With r2SCANh, we obtain for Al₆P₃AsSb₂ (P3m1) a calculated smallest valence-to-conduction band gap at the same k-point of 1.479 eV.

With GW (G₀W₀@r2SCAN), we obtain for Ba₂HfOS₃ (Immm) (-1% isotropic strain within the (001) plane) a calculated smallest valence-to-conduction band gap at the same k-point of 3.026 eV.

Calculations on Ba₂CdUO₆ (Fm-3m) with GGA-PBEsol yield a density of 7.535 g/cm^3, an average distance from each atom to its closest neighbor of 2.276 Å, a cell length a of 8.598 Å and a mean bond length between the Cd site and its 6 nearest neighbours of 2.236 Å.

Calculations on YGaI2Cl2 (P-1) with r²SCAN (remark: doubtful) yield an electron band mass of 1.37 m0.

Calculations on MgHgTe₂ (Pmn2₁) with PBEsol+D3 yield an electron band mass of 0.08 m0.

With PET-OMat-S (machine-learned potential), we obtain for Hf₅Mo₄ (P-3m1) a heat of formation of -0.03 eV/atom.

With r²SCAN, we obtain for RaCr₂Bi₂ (I4/mmm) (+2% isotropic strain within the (110) plane) a mean atomic volume of 30.9 A^3/atom.

With DFT-LDA, we obtain for MgZn3C4N8 (R-3m) (remark: doubtful: it includes the strain energy of another functional's geometry) a heat of formation of -0.32 eV/atom.

Calculations on Sn2Zn2SeTe3 (P3m1) with rev-vdW-DF2 yield a heat of formation of -0.20 eV/atom.

Measurements on ErOF (phase not stated) find a density of 8.65 g/cm³. With GGA-PBEsol, we obtain for ErOF (Cmme) a cell length a of 4.741 Å, a lattice constant b of 4.744 Å, a unit-cell edge length c of 6.009 Å, a density of 9.939 g/cm^3 and an average distance from each atom to its closest neighbor of 2.270 Å.

Calculations on CdSn₃O₄ (I4mm) with RPA@r2SCAN yield a heat of formation of -1.28 eV/atom.

Calculations on BiRhF6 (R-3) with MS-PBEl yield a calculated smallest valence-to-conduction band gap at the same k-point of 2.265 eV.

Experiment gives Pt (Fm-3m) a C11 of 346.7 GPa (single crystal, 300 K), a C12 of 251 GPa (cubic, single crystal, 298 K) and a C44 of 76.5 GPa (single crystal, 300 K). With GFN1-xTB (tight binding), we obtain for face-centered cubic Pt an elastic stiffness constant C11 of 196.4 GPa, an elastic stiffness constant C12 of 191.7 GPa and an elastic stiffness constant C44 of -23.23 GPa.

With r²SCAN, we obtain for VNb7 (P4/mmm) a near-Fermi-level density of states (DOS, window half-width ≈ 0.2 eV) of 1.531 states/eV per atom.

Calculations on TiWPt₂Si₂ (P2₁/m) with GGA-PBEsol yield a power reflection coefficient at 589 nm of 51.36 %, a RI at 589 nm of 3.654, an optical constant k at λ = 589 nm of 2.897, a RI at 193 nm of 2.098 and an optical constant k at λ = 193 nm of 2.307.

With HSE06+D3, we obtain for COS (R3m) (at 2 GPa) a ΔV/V_0 of -19.35 %.

With HSE, we obtain for BaMgCu (P4/nmm) (lattice fixed to that of BaMgAu) a calculated energy gap of 0.00 eV.

Measurements on SnS2 (hexagonal, P-3m1) find a formation enthalpy of -153.6 kJ/mol (298.15 K). Calculations on SnS₂ (Fd-3m) with rSCAN yield a heat of formation of -0.49 eV/atom.

Calculations on MnI₂ (C2/m) with rVV10 yield a mean atomic volume of 33.4 A^3/atom.

With HSE, we obtain for PbSnZnSe₃ (I4mm) a mean atomic volume of 26.3 A^3/atom.

Calculations on Ag₂HgSiS₂Se₂ (Fmm2) with r2SCAN+D3(BJ) yield an electron band mass of 0.13 m0.

Calculations on Mn₆FeGaC₂ (Fm-3m) with PBEsol+DMFT yield a largest persistent d-electron local moment in the paramagnet of 2.170 μB, a maximum instantaneous local moment of a d shell of 2.622 μB and a quasi-particle mass in units of the bare band mass of 3.373.

Calculations on hexagonal close-packed Al (-0.8% [0001] uniaxial strain) with HSE12s yield a near-Fermi-level density of states (DOS, window half-width ≈ 0.2 eV) of 0.361 states/eV per atom and a Fermi-surface average of v_F of 16.66 10⁵ m/s.

With GW (G₀W₀@r2SCAN), we obtain for C₁₄H₄S₁₂ (P-1) a calculated energy gap of 2.73 eV.

With r²SCAN, we obtain for Rb2AgF5 (P4/mmm) (-1.5% uniaxial strain along [100], other dimensions held) an average distance from each atom to its closest neighbor of 2.267 Å, a min. Rb–1NN distance of 2.947 Å and a maximum first-shell bond length around rubidium of 3.032 Å.

Calculations on BaAgN (C2/c) (uniaxial strain ∥ [010]: +2.4%, transverse dimensions constant) with r²SCAN yield a calculated smallest valence-to-conduction band gap at the same k-point of 0.662 eV.

Calculations on LaCdPSe (R-3m) with GGA-PBEsol yield a Hill-averaged shear modulus G_H of 13.19 GPa, an E_VRH of 33.86 GPa, an elastic stiffness constant C11 of 95.09 GPa, an elastic stiffness constant C12 of 37.96 GPa and an elastic stiffness constant C13 of 28.91 GPa.

Measurements on HgS (F-43m) find a volume of 25.05 Å³/atom (diffraction). With SCAN, we obtain for wurtzite HgS (P63mc) a mean atomic volume of 25.8 A^3/atom.

With r2SCAN+SOC, we obtain for In₇Te (Fm-3m) (-0.75% [110] uniaxial strain) (remark: doubtful: the k-mesh, or the interpolation on it, may be too coarse) a near-Fermi-level density of states (DOS, window half-width ≈ 0.2 eV) of 0.356 states/eV per atom.

Calculations on C₆H₅IN₂ (P-1) with r2SCAN+D4 yield a static dielectric constant κ of 5.7.

Measurements on unstrained Nb2O5 (orthorhombic, Pbam) find a band gap of 3.5 eV. With HISS, we obtain for N-Nb₂O₅ ((100) biaxial strain, ε_∥ = +3%, ε_⊥ = 0) a calculated smallest valence-to-conduction band gap at the same k-point of 4.262 eV and a directionally averaged hole effective mass (harmonic mean) of 8.690 m0.

With MS1, we obtain for Au2CdZn (P4/mmm) (started as Cmmm) a near-Fermi-level density of states (DOS, window half-width ≈ 0.2 eV) of 0.226 states/eV per atom.